## V2Nb2MoWP6 (R3)
HSE06 results
calculated E_gap: 0.00 eV

## Ru2B3 (P63/mmc)
PET-OMat-S (machine-learned potential) results
formation enthalpy: -0.30 eV per atom

## BaCaBiTaO6 (Cm), constrained to the BaSrBiTaO6 lattice
r2SCAN results
lowest optical phonon frequency at Γ (imaginary shown as negative): -68.57 cm⁻¹

## PbTe2 (I4/mcm)
SevenNet-0 (machine-learned potential) results
remark: without LO-TO splitting
highest phonon wavenumber at q = 0 (without LO–TO splitting): 169 cm⁻¹

## KNa3TiS4 (P-43m)
LDA results
volume per atom: 29.5 Å³ per atom

## Ag2LaYSe4 (P2/m)
LDA (VWN) results
electron effective mass m*: 0.17 m_e

## BaNiO2 (Cmcm), +3.6% shear strain between [001] and [010]
TPSSh results
calculated min. direct gap: 1.786 eV
energy difference ΔE with respect to the unstrained lattice: 1.472 meV/atom
shear stress σs: 0.834 GPa

## wurtzite beryllium sulfide, at p = 3 GPa
AM05 results
volume per atom: 13.8 Å³ per atom

## Hf2GaN (P63/mmc), [1-100] axis strained uniaxially by +0.5%
GAM results
density of states N(E) averaged over approximately EF ± 0.2 eV: 0.328 states/eV per atom
energy difference ΔE with respect to the unstrained lattice: 0.296 meV/atom
stress along the uniaxial loading direction (positive for tension): 1.279 GPa

## KCuH2 (I-42d)
r2SCAN results
remark: without LO-TO splitting
highest phonon wavenumber at q = 0 (without LO–TO splitting): 1713 cm⁻¹

## MgCdTe2 (P-4m2), +2.4% biaxial strain in the (001) plane
HSE06 results
calculated E_gap: 2.16 eV

## MgTaSb (P4/nmm)
PBEsol results
lowest optical phonon frequency at Γ (imaginary shown as negative): 42.63 cm⁻¹

## NbRhGe (F-43m), [110] axis strained uniaxially by +0.5%
MS0 results
energy difference ΔE with respect to the unstrained lattice: 0.279 meV/atom
stress along the uniaxial loading direction (positive for tension): 1.051 GPa

## La4O (Pm-3m)
HSE06 results
remark: doubtful: it includes the strain energy of another functional's geometry
formation enthalpy: -1.14 eV per atom

## ZnSe (zinc selenide) (P42/mnm)
vdW-DF3-opt2 results
volume per atom: 23.7 Å³ per atom
experimental value: ZnSe (F-43m): volume 22.55 Å³/atom (diffraction)

## ScPb (Cmcm)
PBEsol results
calculated E_gap: 0.00 eV

## ordered Mg0.8Zn0.2O (Immm)
WC results
lowest optical phonon frequency at Γ (imaginary shown as negative): 133.2 cm⁻¹

## MoPd6Al (P4/mmm)
PBEsol results
elastic constant C13: 165.7 GPa
elastic constant C33: 299.1 GPa
elastic constant C44: 112.5 GPa
largest atomic spin magnetic moment: 0.473 μ_B
νH: 0.310
polycrystalline P-wave velocity: 5.521 km s⁻¹

## BaCdCuAs2 (I-4m2)
r2SCAN results
formation enthalpy: -0.61 eV per atom

## Ag2Pd2SnSb (P4mm)
HSE06 results
volume per atom: 18.8 Å³ per atom

## W3Ir5 (Amm2), constrained to the V3Ir5 lattice
PBEsol results
remark: without LO-TO splitting
highest phonon wavenumber at q = 0 (without LO–TO splitting): 242 cm⁻¹

## AgSn (I41/amd)
rVV10 results
density of states N(E) averaged over approximately EF ± 0.2 eV: 0.358 states/eV per atom
average electron speed at the Fermi level: 10.26 10⁵ m/s

## CaLaIn4 (Imm2)
vdW-DF-C09 results
volume per atom: 27.1 Å³ per atom

## MgZrIrTl (F-43m)
SCAN results
electron effective mass m*: 1.09 m_e

## SrSb2Sc2O7 (R32)
r2SCAN+D3(BJ) results
directionally averaged hole effective mass (harmonic mean): 1.552 m_e

## IrRh7 (Fm-3m)
r2SCAN+SOC results
density of states N(E) averaged over approximately EF ± 0.2 eV: 1.266 states/eV per atom

## HfZr2 (P6/mmm), -1.5% biaxial strain parallel to (0001)
SevenNet-l3i5 (machine-learned potential) results
energy difference ΔE with respect to the unstrained lattice: 6.886 meV/atom
half-trace of the in-plane stress tensor (compression negative): -3.249 GPa

## CaTiO3 (calcium titanate) (R-3)
LDA (VWN) results
calculated E_gap: 3.65 eV
experimental value: CaTiO3 (orthorhombic, Pnma): band gap 3.6 eV

## ThOsH6 (R-3m), +2% biaxial strain in the (10-10) plane
r2SCAN results
remark: without LO-TO splitting
highest phonon wavenumber at q = 0 (without LO–TO splitting): 2105 cm⁻¹

## Li2CuSbS4 (I-4)
PBEsol results
K0: 41 GPa

## B2PAs (P-4m2), at p = 12 GPa
SOGGA11 results
volume per atom: 11.7 Å³ per atom

## LaZrPd2Ge2 (P-3m1)
SevenNet-0 (machine-learned potential) results
lowest optical phonon frequency at Γ (imaginary shown as negative): 41.10 cm⁻¹